Simulation summary

## YBi2O4Cl (space group P4/mmm), +0.75% biaxial strain in the (110) plane
PBE0@PBE results
computed band gap: 3.06 eV
lab value: unstrained YBi2O4Cl (P4/mmm): band gap 2.5 eV (powder, diffuse reflectance)

## AlCdInO4 (space group R3m)
DFT-PBEsol results
computed band gap: 1.04 eV

## GST (space group Cm), +3% uniaxial strain along [001], other dimensions held
DFT-HSE06 results
remark: doubtful: the gap is so narrow that the bands may be crossed or inverted
computed band gap: 0.07 eV
lab value: unstrained Ge2Sb2Te5 (phase not stated): optical gap 0.5 eV (polycrystal, optical absorption)

## OsSi (space group P213), on the lattice of FeSi
DFT-HSE06 results
remark: doubtful: the step to a band edge, which was taken from another method's bands, may not hold here
computed band gap: 0.65 eV
lab value: unstrained OsSi (cubic FeSi type, P213): band gap 0.34 eV (300 K)

## orthorhombic potassium thioantimonate, +2% biaxial strain in the (001) plane, other dimensions held
DFT-PBE results
computed band gap: 2.16 eV

## Ga2AlP3 (space group P63mc)
HSE06@PBE results
computed band gap: 2.15 eV

## α-cesium chromium trichloride (space group P63/mmc), spins alternating (0001) planes
DFT (LDA) results
computed band gap: 0.00 eV

## Sn2CSi5 (space group Cmm2), -1.5% uniaxial strain along [010]
TASK results
computed band gap: 0.00 eV